Computed values

## TiZr2Hf2Se10 (R-3m, #166)
DFT-PBEsol results
mass density: 7.374 g/cc
average nearest-neighbor distance: 2.637 Å
lattice parameter a: 4.924 Å
lattice constant c: 44.31 Å
avg. 1NN shell distance (Se site): 2.904 Å

## HfSi2C3 (P3m1, #156), keeping the GeSi2C3 lattice
DFT-PBE results
theoretical E_gap: 0.0 eV

## VGe2Sb (R3m, #160), (0001) biaxial strain, ε = +0.8%
DFT-PBEsol results
DOS within ~0.2 eV of EF: 0.755 states/eV per atom
average vF: 2.472 10⁵ m/s
strain-induced change in total energy: 0.818 meV/atom
avg. in-plane stress (+ = tension): 0.959 GPa

## theta-Al2O3 (C2/m, #12), +1.6% (001) biaxial strain, out-of-plane dimension fixed
HSE06@PBE results
theoretical minimum vertical band gap: 6.411 eV
lab value: unstrained Al2O3 (hR10, R-3c): band gap 8.7 eV (ceramic, >99% purity)

## AlIn2Cu3O6 (C2/m, #12), (010) biaxial strain, ε = +4.5%
DFT-PBE results
remark: doubtful: it includes the strain energy of another functional's geometry
strain-induced change in total energy: 26.83 meV/atom

## Ti4Ca2SrBaO12 (I4/mmm, #139), (001) biaxial strain, ε = +2%
DFT-PBE results
effective mass of electrons: 0.61 m_e

## h-BN, +2% (0001) biaxial strain, out-of-plane dimension fixed
GW (G0W0@PBE) results
theoretical E_gap: 4.8 eV
lab value: unstrained BN (hexagonal, P63/mmc): band gap 5.9 eV

## SnCO4 (P21, #4)
DFT-PBEsol results
remark: doubtful
mh* (harmonic average over directions): 5.334 m_e

## Mo5HfCN5 (P3m1, #156), -4.5% (11-20) biaxial strain, out-of-plane dimension fixed
DFT-PBE results
DOS within ~0.4 eV of EF: 0.367 states/eV per atom

## Hf2Ti3CN4 (R3m)
DFT-PBE results
DOS within ~0.2 eV of EF: 0.373 states/eV per atom

## Sn2TaHfS8, atomically thin sheet, ε_biax = +1.5% in plane
DFT-PBEsol results
average nearest-neighbor distance: 2.511 Å
vertical distance between the top and bottom atoms: 2.973 Å
shortest bond length from Hf to its first coordination sphere: 2.537 Å
maximum first-shell Hf–neighbour separation r_max: 2.578 Å

## ordered Si0.5Ge0.5 (Imm2, #44), uniaxial strain ∥ [100]: +1.6%
PET-MAD-S 1.6 (machine-learned potential) results
atomic volume: 22 Å³ per atom

## AgAu7 (Pmmm, #47), uniaxial strain ∥ [001]: -0.75%
PW91 results
density of states at the Fermi level: 0.279 states/eV per atom

## HfSiC2 (P3m1, #156), keeping the TiSiC2 lattice
DFT-PBEsol results
average nearest-neighbor distance: 1.903 Å
mean bond length between the Hf site and its 4 nearest neighbours: 2.045 Å

## AlCl3 (C2/m, #12), uniaxial strain ∥ [010]: +1%
GW (G0W0@PBE) results
theoretical minimum vertical band gap: 7.927 eV

## Ni4FeNd (P-6m2, #187), -3.6% uniaxial deformation along [0001], cell otherwise fixed
DFT-PBEsol results
average nearest-neighbor distance: 2.427 Å
shortest bond length from Fe to its first coordination sphere: 2.348 Å
maximum first-shell Fe–neighbour separation r_max: 2.348 Å

## ordered HfSi0.5Ge0.5 (Pmmm, #47)
DFT (LDA) results
atomic volume: 17 Å³ per atom

## LiInO (P-42m, #111)
DFT-r2SCAN results
DOS within ~0.4 eV of EF: 0.267 states/eV per atom

## Cd6STe5 (Cm, #8)
PET-OMat-S (machine-learned potential) results
VRH shear modulus G: 13.37 GPa
VRH-averaged elastic modulus E: 35.77 GPa

## anatase HfO2
revTPSS results
atomic volume: 14 Å³ per atom
lab value: HfO2 (P21/c): volume 11.53 Å³/atom (diffraction)

## CSi5 (P3m1, #156)
PBE+D2 results
remark: doubtful: it includes the strain energy of another functional's geometry
heat of formation: 0.3 eV per atom

## zeta-Zn13Fe, (001) biaxial strain, ε = +1%
DFT-r2SCAN results
lattice parameter a: 10.72 Å
b lattice parameter: 7.529 Å
lattice constant c: 4.978 Å
mass density: 7.630 g/cc
average nearest-neighbor distance: 2.533 Å
shortest bond length from Fe to its first coordination sphere: 2.489 Å
lab value: Zn13Fe (C2/m): a = 13.408, b = 7.605, c = 5.074 Å (X-ray diffraction, on the paper's own axes); unstrained Zn13Fe (monoclinic, C2/m): density 7.18 g/cm³

## Ni6CoPd (R-3m, #166), external pressure of 20 GPa
DFT-PBEsol results
magnetic moment: 0.6 Bohr magnetons per atom

## rock-salt ScP (Fm-3m)
DFT-PBE results
bulk modulus B: 98 GPa

## ordered Hf0.75Zr0.25O2 (C2/c, #15)
RPBE results
remark: doubtful: it includes the strain energy of another functional's geometry
energy per atom referenced to the P-4m2 atomic arrangement: 0.344 meV/atom

## Al2B2N3Sb (Amm2, #38), external pressure of 4 GPa
DFT-PBEsol results
maximum first-shell B–neighbour separation r_max: 1.453 Å
change in cell volume: -4.835 %

## TiZr2HfS8 (I-42m, #121)
DFT-PBEsol results
mass density: 4.659 g/cc
average nearest-neighbor distance: 2.428 Å
lattice parameter a: 6.125 Å
lattice constant c: 12.64 Å
avg. 1NN shell distance (S site): 2.482 Å

## Co2NiAg (Pmm2)
MACE-MPA-0 (machine-learned potential) results
atomic volume: 13 Å³ per atom

## LuLaO3 (P-3m1, #164)
DFT-r2SCAN results
remark: doubtful: it includes the strain energy of another functional's geometry
heat of formation: -3.8 eV per atom

## ordered ZrSe1.5Te0.5 (Cm, #8), (100) biaxial strain, ε = -1%
PBE+D3(BJ) results
remark: doubtful
DOS within ~0.2 eV of EF: 0.175 states/eV per atom

## Hf2PdH2 (I4/mmm), +3% biaxial strain in the (001) plane
DFT-PBE results
lattice parameter a: 3.302 Å
lattice constant c: 11.72 Å
mass density: 12.10 g/cc
average nearest-neighbor distance: 2.239 Å
shortest bond length from Hf to its first coordination sphere: 2.083 Å
maximum first-shell Hf–neighbour separation r_max: 2.083 Å

## ZrTi4N5 (C2/m), -1% uniaxial strain along [010]
GFN1-xTB (tight binding) results
strain-induced change in total energy: 0.641 meV/atom
uniaxial stress (+ tensile, − compressive): -3.299 GPa